Crystal & Symmetry & Case & Theory & Remark & Result & experiment \\
\hline
MgO & Fm-3m & - & revPBE & - & calculated E$_g$^dir 4.871 eV & band gap 7.8 eV (direct) \\
GaCN$_2$ & P6$_3$/mmc & - & PBEsol & - & DOS near E$_F$ (about ±0.2 eV) 0.155 states/eV per atom & - \\
indium gallium oxide InGaO$_2$ & Pna2$_1$ & - & r²SCAN+rVV10 & doubtful: it includes the strain energy of another functional's geometry & energy relative to the R3m phase -34.81 meV per atom & - \\
Lu-Gd-In compound LuGdIn$_2$ & Fm$\bar{3}$m & - & PBE & - & lowest ω$_{opt}$(Γ) (< 0 if imaginary) 93.46 cm-1 & - \\
europium lithium oxide EuLiO$_2$ & R$\bar{3}$m & - & SevenNet-l3i5 (machine-learned potential) & - & lowest ω$_{opt}$(Γ) (< 0 if imaginary) 101.1 cm-1 & - \\
copper zinc scandium selenide CuZn$_2$ScSe$_4$ & I$\bar{4}$2m & - & r2SCAN & doubtful & electron effective mass 0.67 m0 & - \\
willemite-II Si3N4 & I-43d & at 3 GPa & PBEsol & - & calculated E$_g$^dir 4.164 eV & Si3N4 (c (cubic), Fd-3m) at ambient pressure: band gap 4.8 eV \\
MgV2O6 & C2/m & - & PET-OMat-S (machine-learned potential) & - & average volume per atom 14 Å^3/atom & - \\
Sr$_2$MgB$_2$O$_6$ & C2/m & +1.5% isotropic strain within the (010) plane & HSE06 & - & calculated energy band gap 6.1 eV & unstrained Sr2MgB2O6 (C2/m): optical gap 7.21 eV (single crystal, UV cut-off edge in transmission) \\
ZnSiSb$_2$ & P4/mmm & - & MACE-MPA-0 (machine-learned potential) & doubtful: it relaxed to a cell whose proportions differ from the given one's by over 8% & average volume per atom 22 Å^3/atom & - \\
lithium lead titanium oxide Li$_2$PbTiO$_4$ & I$\bar{4}$m2 & at 2 GPa & PBE & - & cell parameter a 4.103 Å; unit-cell parameter c 11.85 Å; D$_{calc}$ 5.542 g/cm³; average nearest-neighbour interatomic distance 2.077 Å; d$_{min}$(Ti–first shell) 1.965 Å; longest Ti–X distance (X = first-shell neighbor) 2.052 Å & - \\
zirconium titanium cobalt antimonide ZrTiCo$_2$Sb$_2$ & P$\bar{4}$m2 & - & r²SCAN+rVV10 & - & average volume per atom 18 Å^3/atom & - \\
thorium nickel germanide ThNi$_2$Ge$_2$ & I4/mmm & -0.75% isotropic strain within the (001) plane & r2SCAN & without LO-TO splitting & maximum zone-center phonon frequency (no LO-TO splitting) 254 cm-1 & - \\
AlF3 & Pm-3m & - & WC & doubtful & reciprocal of the direction-averaged inverse hole effective mass 2.268 m0 & - \\
InSbTe3 & Cm & at 0.5 GPa & PW91 & doubtful: the gap is so narrow that the bands may be crossed or inverted & calculated energy band gap 0.1 eV & - \\
manganese zirconium titanium oxide Mn$_2$ZrTiO$_6$ & R3 & -0.75% isotropic strain within the (0001) plane & LAK & - & calculated E$_g$^dir 1.829 eV & - \\
NaAgSe & P4/nmm & - & PET-MAD-S 1.6 (machine-learned potential) & without LO-TO splitting & maximum zone-center phonon frequency (no LO-TO splitting) 171 cm-1 & - \\
Fe-Co-Pt-Ni compound Fe$_2$CoPtNi$_4$ & Pmmm & - & SevenNet-0 (machine-learned potential) & - & ΔH$_f$ 0.0 eV per atom & - \\
AlB$_3$N$_4$ & Imm2 & - & PET-OMAD-S+D3(BJ) (machine-learned potential) & - & average volume per atom 9 Å^3/atom & - \\
elpasolite (K$_2$NaAlF$_6$) & - & -2% isotropic strain within the (111) plane & PBE & - & energy relative to the unstrained structure 3.313 meV per atom; mean in-plane stress σ$_∥$ (positive = tensile) -1.887 GPa & - \\
Y2Ni8GaAl & Cmmm & +0.5% biaxial strain in the (010) plane & PBE & - & DOS near E$_F$ (about ±0.4 eV) 0.668 states/eV per atom & - \\
copper gallium bromide CuGaBr$_4$ & P2/m & - & RPBE+D3 & doubtful: it includes the strain energy of another functional's geometry & ΔH$_f$ -0.7 eV per atom & - \\
InAlBN$_3$ & P3m1 & - & GW (G0W0@PBE) & - & calculated energy band gap 1.9 eV & - \\
Ca2In2O5 & Ima2 & - & MACE-MPA-0 (machine-learned potential) & without LO-TO splitting & maximum zone-center phonon frequency (no LO-TO splitting) 612 cm-1 & - \\
titanium platinum silicide Ti$_3$PtSi$_4$ & Pm & +0.75% isotropic strain within the (010) plane & PBE & - & cell parameter a 4.993 Å; cell parameter along the b axis 3.708 Å; unit-cell parameter c 6.506 Å; D$_{calc}$ 6.219 g/cm³; average nearest-neighbour interatomic distance 2.485 Å; d$_{min}$(Pt–first shell) 2.460 Å & - \\
BaLiTeF & P4/nmm & - & PW91 & - & calculated energy band gap 2.7 eV & - \\
zinc tin oxide ZnSnO$_3$ & R3m & - & rev-vdW-DF2 & - & lowest ω$_{opt}$(Γ) (< 0 if imaginary) 116.6 cm-1 & - \\
NbSiC$_2$ & P3m1 & - & r2SCAN & - & DOS near E$_F$ (about ±0.4 eV) 0.341 states/eV per atom & - \\
Fe-Co-Ni compound FeCoNi$_2$ & Pmm2 & +2.4% isotropic strain within the (100) plane & MACE-MPA-0 (machine-learned potential) & - & energy relative to the unstrained structure 8.551 meV per atom; mean in-plane stress σ$_∥$ (positive = tensile) 4.789 GPa & - \\
ZnSnSSe & P3m1 & - & PBEsol & doubtful & ε(0) 13 & - \\
cesium copper bromide CsCuBr$_3$ & P6$_3$/mmc & - & PBEsol & - & cell parameter a 7.308 Å; unit-cell parameter c 6.214 Å; D$_{calc}$ 5.040 g/cm³; average nearest-neighbour interatomic distance 2.784 Å & - \\
MgZnSSe & R3m & - & vdW-DF-cx & - & electron effective mass 0.16 m0 & - \\